Formula	Space group	Functional	Remark	ΔH$_f$ [eV/atom]	measured
Ag$_2$ZnBr$_4$	I-4	TM	doubtful: it relaxed to a cell whose proportions differ from the given one's by over 8%	-0.61	-
InGaTe3	Cmc21	MACE-MPA-0+D3(BJ) (machine-learned potential)	-	-0.25	-
ZrTa$_2$C	P6$_3$/mmc	PBEsol	-	-0.36	-
Sn3PtO8	Immm	PBEsol	-	-1.46	-
Al$_2$B$_3$P$_5$	Imm2	r2SCAN	-	-0.39	-
TiHfV$_2$N$_4$	P3m1	r2SCAN	-	-1.45	-
Mn$_5$Ge	P-3m1	LDA	doubtful	-0.02	-
In$_2$AlAs$_2$Sb	I-4m2	r2SCAN	-	-0.37	-
SiO$_2$	I-4	PBEsol	-	-2.85	SiO2 (alpha, P3121): formation enthalpy = -910.94 kJ/mol (298 K)
SrTaNO$_2$	P4mm	r2SCAN	-	-2.66	-
CdHg$_2$SnTe$_4$	I-4	r2SCAN	-	-0.20	-
K$_3$NaO$_2$	P-4m2	PBEsol	-	-1.08	-
Sc$_3$Pt$_2$Zn	P4/mmm	r2SCAN+SOC	-	-1.03	-
CsI$_3$	R-3m	RPA@r2SCAN	-	-1.12	CsI3 (Pnma): formation enthalpy = -361.9 kJ/mol (298.15 K, National Bureau of Standards evaluation of measurements)
Mo$_2$O$_2$I$_7$Br	P1	LDA	doubtful: it includes the strain energy of another functional's geometry	-1.01	-
anticotunnite Na$_2$S	-	HSE06	-	-1.13	Na2S (Fm-3m): formation enthalpy = -364.8 kJ/mol (298 K)
CdZrSeO$_6$	P312	LAK	-	-1.82	-
Ni$_2$AgIn$_3$	Cmmm	r2SCAN	-	-0.13	-
MnNi$_2$Pt$_9$	P-3m1	MACE-MPA-0 (machine-learned potential)	-	-0.16	-
CuZr$_3$N$_4$	I4/mmm	MACE-MPA-0 (machine-learned potential)	-	-1.23	-
ZrSeS	Cm	r2SCAN+rVV10	-	-1.72	-
VSi$_2$C$_3$	P3m1	PET-OMat-S (machine-learned potential)	-	-0.03	-
IrGaAl2	Cmcm	HSE06	-	-0.65	-
MgScNi$_4$	F-43m	PET-OMat-S (machine-learned potential)	-	-0.42	-
Cs4SiGeS6	Cm	PET-MAD-S 1.6 (machine-learned potential)	-	-1.27	-
BaAuCuGe$_2$	I-4m2	SCAN+rVV10	-	-0.53	-
Sc$_3$Pd$_2$Mg	P4/mmm	LDA	doubtful: it includes the strain energy of another functional's geometry	-0.61	-
Sc$_2$AgC	R-3m	HSE06	-	-0.44	-
PbSi$_2$Ge$_3$	Imm2	LDA	doubtful: it includes the strain energy of another functional's geometry	0.14	-
Zr2MoSi6	C222	HSE06	doubtful: it includes the strain energy of another functional's geometry	-0.52	-
InB$_3$Sb$_4$	Cm	MACE-MPA-0 (machine-learned potential)	-	0.41	-
SrMgCu$_2$Ag$_2$	P-3m1	HSE06	-	-0.10	-